Computed values

formula	space group	case	method	remark	result	experiment
CuZnGaO2(SO4)	Cc	(130) face	r²SCAN	may be polar	surface energy 0.50 J/m2	-
HfZr4N	C2/c	neutral nitrogen vacancy, N-rich growth conditions	r²SCAN	-	energy of formation 4.03 eV	-
LiNi3W4O16	P-1	-	r²SCAN+U	-	heat of formation -1.95 eV per atom	-
Cs2NaLaH6	Fm-3m	-	HSE	-	cell volume per atom 21.8 Å³/atom	-
AgSr8Sn7O24	P-1	-	a learned potential, on a structure that the potential relaxed and DFT didn't	-	mean atomic volume of the structure optimised with a machine-learned potential and not with DFT 12.98 Å³/atom; energy of formation ΔEf from a machine-learned interatomic potential at the geometry optimized with that potential rather than DFT -2.401 eV per atom; machine-learned force field energy above the hull of competing phases (MLFF-optimised geometry, not optimised by DFT) 55 meV per atom	-
CdIn2GeN4	Pmn21	-	HSE	-	cell volume per atom 14.2 Å³/atom	-
Co3Si(010)	Cmmm	-	RPBE	on (010), next to Co and Si	DFT-RPBE energy of side-by-side N2 dissociation products -0.35 eV	-
YNi2Cu3	Imm2	-	GGA-PBEsol	-	cell volume per atom 13.4 Å³/atom	-
LiTaAl2	P4/mmm	-	GGA-PBEsol	-	net magnetic moment μ 0.00 μB/atom	-
ZrAlCN	P3m1	-	r²SCAN	-	cell volume per atom 12.3 Å³/atom	-
α-thallium metal	-	-	r²SCAN	-	cell volume per atom 30.1 Å³/atom	volume = 28.04 Å³/atom (5 K, diffraction)
La3TaN4	C2/m	-	r²SCAN	-	heat of formation -1.44 eV per atom	-